| compound | symmetry | theory | remark | formation energy [eV per atom] | expt. |
|---|---|---|---|---|---|
| monoclinic CdMn2ZnTe4 | Pm | PBEsol | doubtful: it includes the strain energy of another functional's geometry | -0.10 | - |
| IrO2 | P42/mnm | PBEsol | - | -0.89 | formation enthalpy -243 kJ/mol (298 K, Barin thermochemical tables) |
| Ga2CO | P3m1 | optB88-vdW | - | -0.56 | - |
| trigonal MoZr2N3 | P-3m1 | PBEsol | - | -1.41 | - |